## tetragonal Ag$_2$Pt$_5$ (space group I4/mmm)
N12 results
E$_{form}$: 0.0 eV atom⁻¹

## tetragonal Rh$_2$Cu$_3$ (space group I4/mmm)
DFT (r2SCAN) results
E$_{form}$: 0.1 eV atom⁻¹

## CsMg2Cd2Bi3 (space group P4mm)
PET-OMat-S (machine-learned potential) results
E$_{form}$: -0.2 eV atom⁻¹

## PdNiCuGa (space group I-4m2)
DFT (PBEsol) results
E$_{form}$: -0.4 eV atom⁻¹

## monoclinic InGe$_2$ (space group C2/m)
hybrid DFT (HSE06) results
remark: doubtful
E$_{form}$: 0.3 eV atom⁻¹

## tetragonal Pt$_3$Cd (space group P4/mmm)
DFT (PBEsol) results
E$_{form}$: -0.1 eV atom⁻¹

## orthorhombic In$_2$H$_2$I$_3$Br (space group Fmm2)
DFT (PBEsol) results
E$_{form}$: -0.4 eV atom⁻¹

## triclinic Sc$_2$InAuO$_6$ (space group P-1)
SOGGA11 results
remark: doubtful: it includes the strain energy of another functional's geometry
E$_{form}$: -1.7 eV atom⁻¹

## Hg2Zn3S2Te3 (space group Imm2)
PET-MAD-S 1.6 (machine-learned potential) results
E$_{form}$: -0.5 eV atom⁻¹

## Y2NiZnSi2 (space group Pmm2)
OFR2 results
remark: doubtful: it includes the strain energy of another functional's geometry
E$_{form}$: -0.8 eV atom⁻¹

## orthorhombic NbNi$_2$ (space group Cmcm)
DFT (r2SCAN) results
E$_{form}$: -0.2 eV atom⁻¹

## monoclinic YAgSe$_2$ (space group C2/m)
r²SCAN+D3(BJ)-ATM results
remark: doubtful: it includes the strain energy of another functional's geometry
E$_{form}$: -1.4 eV atom⁻¹

## orthorhombic TaVAu$_{10}$ (space group Imm2)
hybrid DFT (HSE06) results
remark: not the ground state; doubtful
E$_{form}$: -0.1 eV atom⁻¹

## Mg3Cd2ZnS6 (space group P3m1)
optB86b-vdW results
remark: doubtful: it includes the strain energy of another functional's geometry
E$_{form}$: -1.2 eV atom⁻¹

## rhombohedral ordered CdS$_{0.2}$Se$_{0.4}$Te$_{0.4}$ (space group R3m)
AM05 results
remark: doubtful: it includes the strain energy of another functional's geometry
E$_{form}$: -0.3 eV atom⁻¹

## Au4Zn2Al (space group I4/mmm)
optB86b-vdW results
E$_{form}$: -0.2 eV atom⁻¹

## cubic Ge$_3$As$_4$ (space group I-43d)
PET-OMat-S (machine-learned potential) results
E$_{form}$: 0.2 eV atom⁻¹

## monoclinic CaPb$_2$TeO$_6$ (space group C2/m)
DFT (r2SCAN) results
E$_{form}$: -1.7 eV atom⁻¹

## cubic indium oxide
DFT (PBEsol) results
E$_{form}$: -1.6 eV atom⁻¹
experimental value: formation enthalpy -925.8 kJ/mol (298 K, Kubaschewski thermochemical tables)

## trigonal WV$_3$N$_4$ (space group P3m1)
DFT (r2SCAN) results
E$_{form}$: -0.8 eV atom⁻¹

## trigonal WSn$_3$S$_6$Te$_2$ (space group P3m1)
optB86b-vdW results
remark: doubtful: it includes the strain energy of another functional's geometry
E$_{form}$: -0.3 eV atom⁻¹

## tetragonal ordered ZnSe$_{0.75}$Te$_{0.25}$ (space group I-42m)
MACE-MPA-0+D3(BJ) (machine-learned potential) results
E$_{form}$: -0.6 eV atom⁻¹

## RbBC (space group P63/mmc)
hybrid DFT (HSE06) results
E$_{form}$: 0.5 eV atom⁻¹

## monoclinic ordered W$_{0.5}$Mo$_{0.5}$Ge$_2$ (space group C2/m)
hybrid DFT (HSE06) results
E$_{form}$: -0.1 eV atom⁻¹

## Zn2BiSbO6 (space group R-3)
DFT (LDA) results
E$_{form}$: -1.5 eV atom⁻¹

## TaW3 (space group Immm)
mBEEF results
E$_{form}$: -0.1 eV atom⁻¹

## cubic SnF$_3$ (space group Fm-3m)
hybrid DFT (HSE06) results
remark: doubtful: it includes the strain energy of another functional's geometry
E$_{form}$: -2.5 eV atom⁻¹

## tetragonal Au$_2$AgZn (space group P4/mmm)
hybrid DFT (HSE06) results
E$_{form}$: -0.2 eV atom⁻¹

## trigonal Pt$_2$Ga$_2$Al (space group P-3m1)
rSCAN results
remark: doubtful: it includes the strain energy of another functional's geometry
E$_{form}$: -0.8 eV atom⁻¹

## tetragonal KAg$_2$PTe$_4$ (space group I-42m)
DFT (LDA) results
remark: doubtful: it includes the strain energy of another functional's geometry
E$_{form}$: -0.1 eV atom⁻¹

## hexagonal LaNiSn (space group P6$_3$/mmc)
DFT (LDA) results
E$_{form}$: -0.6 eV atom⁻¹

## tetragonal NaLiMgSe$_2$ (space group I-4m2)
DFT (PBEsol) results
E$_{form}$: -1.1 eV atom⁻¹